[GFN1-xTB (tight binding)] rhombohedral C1 Si7 [No. 146]: V/N = 17.3 Å³ per atom
[BLYP] orthorhombic O5 Ti1 W1 [No. 38], ε_[010] = -1.6%, uniaxial: V/N = 13.6 Å³ per atom
[r²SCAN+D3(BJ)] tetragonal O7 Ru1 Sr3 Zr1 [No. 107]: V/N = 13.9 Å³ per atom
[SevenNet-l3i5 (machine-learned potential)] rhombohedral Bi [R-3m]: V/N = 36.9 Å³ per atom [experiment: volume = 35.38 Å³/atom (diffraction)]
[DFT (PBEsol)] monoclinic ordered Ge0.2Si0.8C [No. 8], (100) biaxial strain, ε = +1.5%: V/N = 11.0 Å³ per atom
[DFT (PBEsol)] monoclinic ordered Hf0.5Zr0.25Ti0.25N [No. 8]: V/N = 11.0 Å³ per atom
[PET-OMat-S (machine-learned potential)] zinc-blende CdS [F-43m]: V/N = 26.1 Å³ per atom [experiment: volume = 24.81 Å³/atom (diffraction)]
[SevenNet-l3i5 (machine-learned potential)] monoclinic Ga1 Mg10 Tl1 [No. 5], (001) biaxial strain, ε = -4.5%: V/N = 21.9 Å³ per atom
[DFT (PBEsol)] tetragonal Ni2 O1 Se1 [No. 123], at 5 GPa: V/N = 11.7 Å³ per atom
[MEAM (force field)] tetragonal Ag1 Zr2 [No. 139], ε_[100] = +2%, uniaxial: V/N = 21.3 Å³ per atom [experiment: unstrained Ag1 Zr2 (I4/mmm): volume = 21.08 Å³/atom (diffraction)]
[PBE+U] orthorhombic Co1 Cs1 O4 Si1 [No. 33]: V/N = 17.7 Å³ per atom
[GFN1-xTB (tight binding)] trigonal ordered Sn0.5Si0.125Ge0.375 [No. 156], (0001) biaxial strain, ε = +3%: V/N = 29.1 Å³ per atom
[DFT (PBE)] rhombohedral ordered HfGe0.5Si0.5O4 [No. 160]: V/N = 24.5 Å³ per atom
[DFT (r2SCAN)] tetragonal ordered YSc2.5Ga0.5N4 [No. 123]: V/N = 12.1 Å³ per atom
[PET-OMat-S+D3(BJ) (machine-learned potential)] NaCl-type CsBr: V/N = 48.1 Å³ per atom
[DFT (PBE)] tetragonal Al1 O4 Ta1 [No. 119]: V/N = 11.6 Å³ per atom [experiment: Al1 O4 Ta1 (C2/m): volume = 11.73 Å³/atom (diffraction)]